| formula | space group | system | theory | remark | result | observed |
|---|---|---|---|---|---|---|
| monoclinic ferrocene (C$_{10}$H$_{10}$Fe) | - | external pressure of 4 GPa | rVV10 | doubtful | average electron effective mass 2.64 mₑ | - |
| hexagonal titanium nickel germanide (TiNiGe) | P$\bar{6}$2m | - | N12 | - | calculated band gap 0.0 eV | - |
| orthorhombic manganese gallium boride (MnGaB) | Cmmm | - | MACE-MPA-0 (machine-learned potential) | without LO-TO splitting | top zone-centre optical mode 767 1/cm | - |
| rhombohedral ordered Cd$_{0.375}$Zn$_{0.625}$Te | R3m | external pressure of 6 GPa | DFT (r2SCAN) | - | cell volume per atom 28 Å³ per atom | - |
| trigonal strontium yttrium sulfide (SrY$_2$S$_3$) | P$\bar{3}$m1 | relaxed from P$\bar{3}$m1 polymorph 2 | DFT (r2SCAN) | - | N(E) within ~0.2 eV of E$_F$ 0.321 states/eV per atom; ΔE relative to P$\bar{3}$m1 (form 1) -4.820 meV per atom | - |
| rhombohedral ruthenium cobalt silicide (Ru$_2$Co$_3$Si$_{10}$) | R$\bar{3}$m | - | DFT (r2SCAN) | - | N(E) within ~0.4 eV of E$_F$ 0.325 states/eV per atom | - |
| monoclinic Rb$_2$AsGeH | P2$_1$/m | in the unit cell of Rb$_2$AsSnH | DFT (r2SCAN) | - | arithmetic mean of the Voigt and Reuss shear moduli 8.37 GPa; Hill-averaged Young's modulus 20.26 GPa; ν$_H$ 0.209; polycrystalline longitudinal sound velocity 2.615 km s⁻¹; transverse sound velocity v$_t$ of the polycrystalline aggregate 1.585 km s⁻¹; Debye temperature (elastic) 164.5 K | - |
| C14H8N2 | P21 | at 1.5 GPa | SCC-DFTB+LJ (tight binding) | doubtful: this method may have relaxed the cell to another structure than the given one | average electron effective mass 9.03 mₑ | - |
| tetragonal Zn-Ni-Pd compound ZnNiPd$_6$ | P4/mmm | - | r²SCAN+SOC | - | calculated band gap 0.0 eV | - |
| tetragonal Hf-Ti-Ru compound Hf$_2$TiRu | P4/mmm | biaxially strained by +1.5% in the (001) plane, cell otherwise fixed | rVV10 | - | N(E) within ~0.2 eV of E$_F$ 1.361 states/eV per atom; average band velocity magnitude at E$_F$ 2.762 10⁵ m/s | - |
| tetragonal Pt-Co-Al compound Pt$_4$CoAl$_5$ | P4/mmm | in the unit cell of Rh$_4$CoAl$_5$ | PBEsol+DMFT | - | largest lasting magnetic moment of any d shell in the paramagnetic regime 0.321 Bohr magnetons; highest instantaneous on-site magnetic moment of the d electrons 1.312 Bohr magnetons; QP mass enhancement 1.239 | - |
| hexagonal Sc-V compound ScV$_2$ | P6/mmm | +1% equibiaxial strain in (0001) | GW (G0W0@PBEsol) | - | calculated band gap 0.0 eV | - |
| orthorhombic GaAl$_5$SbAs$_5$ | Pmm2 | - | DFT (r2SCAN) | - | average electron effective mass 0.30 mₑ | - |
| orthorhombic Cl | Cmce | - | rev-vdW-DF2 | - | calculated E$_g$ (direct) 2.041 eV | - |
| monoclinic zinc nitride (ZnN$_6$) | C2 | biaxially strained by -3% in the (001) plane, cell otherwise fixed | DFT (PBEsol) | - | directional harmonic mean hole mass ⟨1/m$_h$*⟩⁻¹ 1.587 mₑ; strain energy E$_s$ 5.491 meV per atom; average of the two in-plane principal stresses (tension taken as positive) -1.823 GPa | - |
| monoclinic ordered Ga$_{1.5}$Al$_{0.5}$NAs | Pm | - | r²SCAN-L | - | N(E) within ~0.2 eV of E$_F$ 0.025 states/eV per atom | - |
| CaTa2O6 | C2/m | - | DD-r²SCANH | - | calculated band gap 6.9 eV | CaTa2O6 (phase not stated): band gap = 4.0 eV |
| tetragonal uranium copper silicide (UCu$_2$Si$_2$) | I4/mmm | - | DFT (PBEsol) | - | N(E) within ~0.4 eV of E$_F$ 1.297 states/eV per atom; arithmetic mean of the Voigt and Reuss shear moduli 72.08 GPa; Hill-averaged Young's modulus 185.4 GPa; maximum local spin moment 1.929 Bohr magnetons; ν$_H$ 0.286; polycrystalline longitudinal sound velocity 5.103 km s⁻¹ | ordered moment = 2 μB (for U, neutron powder diffraction) |
| anti-Ruddlesden–Popper Ca$_4$As$_2$O | - | +0.75% equibiaxial strain in (100) | DD-r²SCANH | - | calculated band gap 2.2 eV | - |
| monoclinic calcium magnesium molybdenum oxide (Ca$_3$MgMo$_4$O$_{16}$) | C2 | +1.5% shear deformation between [001] and [010] | rSCAN | - | calculated band gap 3.1 eV | - |
| tetragonal strontium manganese antimonide (SrMnSb$_2$) | P4/nmm | -0.75% equibiaxial strain in (001) | PET-OMat-S (machine-learned potential) | - | cell volume per atom 27 Å³ per atom | - |
| tetragonal Zr$_2$MnIr$_2$NiAl$_2$ | P$\bar{4}$m2 | - | DFT (PBEsol) | - | mass density 10.34 g/cm3; average nearest-neighbor distance 2.668 Å; a-axis lattice constant 4.364 Å; cell parameter along the c axis 6.193 Å; ⟨d⟩ from the Zr site to its 8 NNs 2.676 Å | - |
| monoclinic C$_{16}$H$_{11}$BrO | P2$_1$/c | external pressure of 3 GPa | DFT (LDA) | - | calculated E$_g$ (direct) 1.755 eV | - |
| trigonal Al$_2$TeO$_6$ | P$\bar{3}$1m | -3% equibiaxial strain in (11$\bar{2}$0) | DFT (r2SCAN) | - | average electron effective mass 0.39 mₑ | - |